Computed values

Formula & Space group & Case & lab value & Theory & Remark & Result \\
\hline
PbOsF6 & R-3 & - & - & PBEsol & - & formation energy -1.9 eV/atom \\
hexagonal Na$_{3}$P & P6/mmm & - & - & HSE06 & - & computed smallest direct gap 0.880 eV \\
trigonal TaNbSi$_{2}$C$_{4}$ & P3m1 & - & - & TM & - & formation energy 0.1 eV/atom \\
monoclinic Sn$_{2}$ZnO$_{3}$ & P2$_{1}$/m & - & - & AK13 & - & computed band gap 2.5 eV \\
Y2SeH4 & R-3m & - & - & r2SCAN & - & density 4.922 g/cm³; mean distance to the nearest neighbour 2.302 Å; lattice constant a 3.764 Å; lattice constant c 21.52 Å; mean distance from the Se site to its 14 nearest neighbours 2.998 Å \\
monoclinic TaPt$_{2}$S$_{3}$Te$_{2}$Se & Cm & - & - & mBEEF & - & computed band gap 0.0 eV \\
TiTaZn2 & P4/mmm & - & - & MACE-MPA-0 (machine-learned potential) & - & formation energy -0.1 eV/atom \\
tetragonal Y$_{2}$ScRh$_{3}$ & P4/mmm & - & - & r2SCAN & - & density of states within about 0.2 eV of the Fermi level 0.422 states/eV per atom; Drude plasma energy (mean over directions) 4.969 eV; Drude plasma energy (in the basal plane) 4.785 eV; Drude plasma energy (along c) 5.317 eV; resistivity times mean free path, ρλ (mean over directions) 14.40 10⁻¹⁶ Ω m²; resistivity times mean free path, ρλ (in the basal plane) 15.49 10⁻¹⁶ Ω m² \\
chalcopyrite AgGaSe$_{2}$ & - & - & formation enthalpy -239.4 kJ/mol (298 K, EMF) & GAM & - & formation energy -0.4 eV/atom \\
cubic Cs$_{2}$PtH$_{6}$ & Fm$\bar{3}$m & - & a = 8.95 Å & HSE06 & - & lattice constant a 9.002 Å; density 4.251 g/cm³; mean distance to the nearest neighbour 1.996 Å \\
ScZrSi2P2 & P4mm & - & - & r2SCAN+SOC & - & volume 17 Å³/atom \\
Al4AsSb3 & I-42m & - & - & PET-OMat-S (machine-learned potential) & - & formation energy -0.2 eV/atom \\
monoclinic AlNbO$_{4}$ & P2/c & (100)-plane biaxial strain: +2% & - & PBEsol & - & volume 10 Å³/atom \\
cubic SrAlO$_{3}$ & Pm$\bar{3}$m & - & - & PBEsol & - & computed band gap 0.0 eV \\
orthorhombic Be$_{2}$Hg$_{2}$STe$_{3}$ & Pmm2 & (001)-plane biaxial strain: -2% & - & optB86b-vdW & - & volume 26 Å³/atom \\
ZrAuZn2 & P4/mmm & - & - & PBEsol & without LO-TO splitting & highest zone-center phonon frequency 222 cm-1 \\
cotunnite HfO2 & Pnma & +2.4% biaxial strain in the (001) plane, other dimensions held & unstrained HfO2 (phase not stated): band gap 5.8 eV & RS-DDH & - & computed band gap 5.2 eV \\
tetragonal Cu$_{4}$In$_{3}$AuSn$_{4}$ & I$\bar{4}$2m & - & - & PBEsol & - & highest zone-centre vibration of the computed cell 190.6 cm⁻¹ \\
ScTiCu4SiAl & P4/mmm & - & - & HISS & - & computed band gap 0.0 eV \\
Cu2ZnGeTe3Se & P1 & - & - & PBEsol & - & volume 25 Å³/atom \\
orthorhombic InGaB$_{2}$N$_{4}$ & Amm2 & - & - & PBEsol & - & lowest optical phonon at the zone centre (negative if imaginary) 119.1 cm⁻¹ \\
cubic Laves phase LaIr$_{2}$ & - & - & volume 18.92 Å³/atom (diffraction) & optPBE-vdW & - & volume 20 Å³/atom \\
monoclinic Os$_{2}$O$_{5}$ & C2/m & - & - & r2SCAN & - & volume 13 Å³/atom \\
orthorhombic YAuAg & Cmcm & - & - & PET-OMat-S (machine-learned potential) & - & bulk modulus 82 GPa \\